Simulation summary

PET-OMat (a learned potential that was trained on PBE), at its own relaxed structure and not DFT's run on Pd₂Al [Pnma] finished: atomic volume = 14.7 Å³ per atom
optB86b-vdW run on MnI2 [P-3m1] finished: ΔEf = -0.42 eV per atom; vs measured: formation enthalpy = -58 kcal/mol (298 K)
r2SCAN0 run on Ba₅(BO₃)₃F [Pnma] finished: lattice parameter along the a axis = 7.610 angstrom, b-axis lattice constant = 14.787 angstrom, c-axis lattice parameter = 10.265 angstrom; vs measured: a = 7.608, b = 14.83, c = 10.287 Å (293 K, diffraction, on the paper's own axes)
BLYP run on orthorhombic GdAlO₃ finished: effective isotropic shear modulus μ = 102 GPa, tensile modulus (isotropic) = 256 GPa, ν_iso = 0.255, c11 = 260 GPa, c12 = 119 GPa, c13 = 100 GPa; vs measured: shear modulus = 120 GPa (perovskite, isotropic aggregate)
B3LYP run on Cs₂AgBiBr₆ double perovskite finished: atomic volume = 39.5 Å³ per atom
r2SCANh run on AlB2-type LuB₂ finished: atomic volume = 11.2 Å³ per atom; vs measured: volume = 11.26 Å³/atom (diffraction)
vdW-DF3-opt2 run on CeIr2 [Fd-3m] finished: local spin moment on Ce = 0.00 μB
DFT-PBEsol run on K2ReH9 [P-62m] finished: lattice parameter along the a axis = 9.444 angstrom, c-axis lattice parameter = 5.487 angstrom; vs measured: a = 9.585, c = 5.532 Å (powder, synchrotron X-ray diffraction)
vdW-DF3-opt2 run on D022 VNi₃ [I4/mmm] finished: atomic volume = 11.0 Å³ per atom; vs measured: volume = 11.31 Å³/atom (diffraction)
rev-vdW-DF2 run on Cs₂CdGe₃S₈ [P2₁2₁2₁] finished: lattice parameter along the a axis = 7.440 angstrom, b-axis lattice constant = 12.314 angstrom, c-axis lattice parameter = 17.191 angstrom; vs measured: a = 7.419, b = 12.51, c = 17.084 Å (293 K, diffraction, on the paper's own axes)
vdW-DF-cx run on alpha-Ti₃AlC₂ finished: atomic volume = 12.5 Å³ per atom
PBE+D3 run on LiMgVO₄ [Cmcm] finished: total (electronic + ionic) dielectric constant = 9.2; vs measured: static permittivity = 9.1 (microwave dielectric measurement)
DFT (r2SCAN) run on CsBiGeS₄ [P2₁/c] finished: lattice parameter along the a axis = 6.643 angstrom, b-axis lattice constant = 6.975 angstrom, c-axis lattice parameter = 19.323 angstrom, crystallographic angle β = 111.65 °
rev-vdW-DF2 run on LuNiSi₃ [Cmmm] finished: lattice parameter along the a axis = 3.891 angstrom, b-axis lattice constant = 20.807 angstrom, c-axis lattice parameter = 3.881 angstrom
DFT-PBEsol run on Ba₆Ge₂₅ clathrate finished: lattice parameter along the a axis = 14.495 angstrom; vs measured: a = 14.563 Å (298 K, XRD)
an optimally tuned hybrid with spin-orbit coupling run on rock-salt BaO [Fm-3m], on the r2SCAN structure finished: computed Eg = 3.97 eV; vs measured: band gap = 4.0 eV (rocksalt)
RPA run on scheelite-type SrMoO₄, r2SCAN-optimized structure finished: E_coh = 5.60 eV per atom
hybrid DFT (HSE06) run on orthorhombic YAlO₃ finished: computed Eg = 7.44 eV
BLYP run on perovskite SmScO₃ finished: total (electronic + ionic) dielectric constant = 29.2; vs measured: static permittivity = 18 (perovskite, single crystal)
vdW-DF2 run on Th₃N₄ [R3̄m] finished: atomic volume = 18.3 Å³ per atom; vs measured: volume = 16.94 Å³/atom (diffraction)
DFT (r2SCAN) run on rhombohedral perovskite CsGeI₃ finished: computed Eg = 1.14 eV; vs measured: band gap = 1.6 eV
PET-OMat (a learned potential that was trained on PBE), at its own relaxed structure and not DFT's run on ZrIr [Pm-3m] finished: ΔEf = -0.79 eV per atom
DFT (r2SCAN) run on MAX-phase V₂GeC finished: net magnetization = 0.00 Bohr magnetons per atom
optB86b-vdW run on La3Si2 [P4/mbm] finished: ΔEf = -0.65 eV per atom